Benchmark for Heusler LiPd2Ge (Fm-3m)

### Debye temperature
| source | value | notes |
|---|---|---|
| vdW-DF-cx | 250 K | calculated |
| RPBE | 245 K | calculated |
| r²SCAN | 259 K | calculated |
| AM05 | 259 K | calculated |
| vdW-DF2 | 178 K | calculated |
| rVV10 | 226 K | calculated |
| PBE0 | 351 K | calculated |
| HSE | 294 K | calculated |
| DFT-LDA | 247 K | calculated |
| r2SCAN+rVV10 | 262 K | calculated |
| optB86b-vdW | 245 K | calculated |
| GGA-PBE | 246 K | calculated |
| GGA-PBEsol | 251 K | calculated |
| PBE+D3 | 266 K | calculated |
| experiment | 244 K | from the heat capacity's T³ term, on a polycrystal |

### Lattice constant a
| source | value | notes |
|---|---|---|
| HSE | 6.018 Å | calculated |
| r²SCAN | 6.027 Å | calculated |
| RPBE | 6.138 Å | calculated |
| GGA-PBEsol | 5.991 Å | calculated |
| vdW-DF2 | 6.296 Å | calculated |
| PBE0 | 6.019 Å | calculated |
| LAK | 6.147 Å | calculated |
| BEEF-vdW | 6.126 Å | calculated |
| GGA-PBE | 6.08 Å | calculated |
| vdW-DF-cx | 6.006 Å | calculated |
| B3LYP | 6.129 Å | calculated |
| DFT-LDA | 5.926 Å | calculated |
| rVV10 | 6.132 Å | calculated |
| r2SCAN0 | 5.988 Å | calculated |
| experiment | 6.008 Å | Heusler L21, 300 K, powder XRD |

### Band gap
| source | value | notes |
|---|---|---|
| rSCAN | 0.00 eV | calculated |
| optB88-vdW | 0.00 eV | calculated |
| GGA-PBE | 0.00 eV | calculated |
| GGA-PBEsol | 0.00 eV | calculated |
| WC | 0.00 eV | calculated |
| PBE+SOC | 0.00 eV | calculated |
| PBE+rVV10L | 0.00 eV | calculated |
| LDA (VWN) | 0.00 eV | calculated |
| MS2 | 0.00 eV | calculated |
| AM05 | 0.00 eV | calculated |
| r²SCAN | 0.00 eV | calculated |
| PW91 | 0.00 eV | calculated |
| DFT-LDA | 0.00 eV | calculated |
| rev-vdW-DF2 | 0.00 eV | calculated |
| experiment | 0 eV | a metal, no gap |